DFT (PBEsol) predicts that the (100) surface plane of Fe2Co5Ge (space group Pbam, No. 55) (thickness t = 4.9 Å) has a surface formation energy of 2.61 J/m^2.

r2SCAN meta-GGA gives Ru3Co2Ni2 (space group R-3m, No. 166) an electronic DOS in a window of about ±0.2 eV centered on the Fermi energy of 1.218 states/eV per atom, a spin polarisation of the electronic states near the Fermi level of -14.28 % and a highest spin magnetic moment among all atomic sites of 1.983 μ_B.

r2SCAN meta-GGA gives chromium substituting for manganese in Nb3MnS6 (space group P6322, No. 182) (1 out of 4) an a-axis length of 5.813 Å, a c-axis length of 12.47 Å, a ⟨d⟩ from the doped site to its 6 NNs of 2.413 Å and a relative change in volume per atom of -1.083 %.

HSE06 hybrid DFT gives Nb2Co2GaAs (space group I-42d, No. 122) a mass density of 8.318 g/cm³, a mean nearest-neighbor separation of 2.423 Å, an a-axis length of 5.630 Å, a c-axis length of 11.29 Å and an average distance d_avg from As to the 4 nearest atoms of 2.402 Å.

PET-MAD-S 1.6 (machine-learned potential) predicts that a neutral Ge-on-Sn antisite (next to 4 C) in Sn3Si3C4Ge2 (space group Cm) (36-atom cell, from the pure elements) has a formation energy of 0.81 eV.

GW (G₀W₀@r²SCAN) predicts that copper substituting for lithium in trigonal LiNbO3 (with 25% copper) has a calculated largest energy gap near the Fermi level of 2.492 eV and a calculated gap between the highest occupied and lowest unoccupied levels of 2.492 eV. As measured, undoped LiNbO3 (trigonal, R3c) has a band gap of 4.0 eV.

DFT (PBEsol) predicts that aluminum substituting for cobalt in V2CoGa (space group P4/mmm, No. 123) (1 out of 8) has an electronic DOS in a window of about ±0.4 eV centered on the Fermi energy of 1.042 states/eV per atom, a spin polarisation of the electronic states near the Fermi level of -0.54 %, a M_tot per cell of 2.529 μ_B and a highest spin magnetic moment among all atomic sites of 0.623 μ_B.

HSE06 hybrid DFT predicts that the neutral argon interstitial in RaMnTeO6 (space group P312, No. 149) (27-atom supercell) has a calculated largest energy gap near the Fermi level of 3.683 eV, a calculated gap between the highest occupied and lowest unoccupied levels of 3.683 eV, a M_tot per cell of 9 μ_B and a highest spin magnetic moment among all atomic sites of 2.752 μ_B.

OFR2 predicts that ScNi4As2 (space group P42/mnm, No. 136) has an electronic DOS in a window of about ±0.4 eV centered on the Fermi energy of 0.739 states/eV per atom.

r²SCAN-L predicts that the (110) surface plane of Ti2NbCN2 (space group I4/mmm, No. 139) (thickness t = 8.6 Å) (remark: doubtful: it includes the strain energy of another functional's geometry) has a surface formation energy of 1.41 J/m^2.

GW (G₀W₀@r²SCAN) predicts that Ba2ZrSnO6 (space group Fm-3m, No. 225) has a calculated largest energy gap near the Fermi level of 6.215 eV and a calculated gap between the highest occupied and lowest unoccupied levels of 6.215 eV. Experimentally, BaZr0.5Sn0.5O3 (alloy, Pm-3m) has a band gap of 4.2 eV (UV-vis diffuse reflectance at room temperature).

mBEEF gives the (10-10) surface plane of Nb2CuAl3 (space group P63/mmc, No. 194) (thickness t = 4.4 Å) a calculated bandgap energy of 0.00 eV.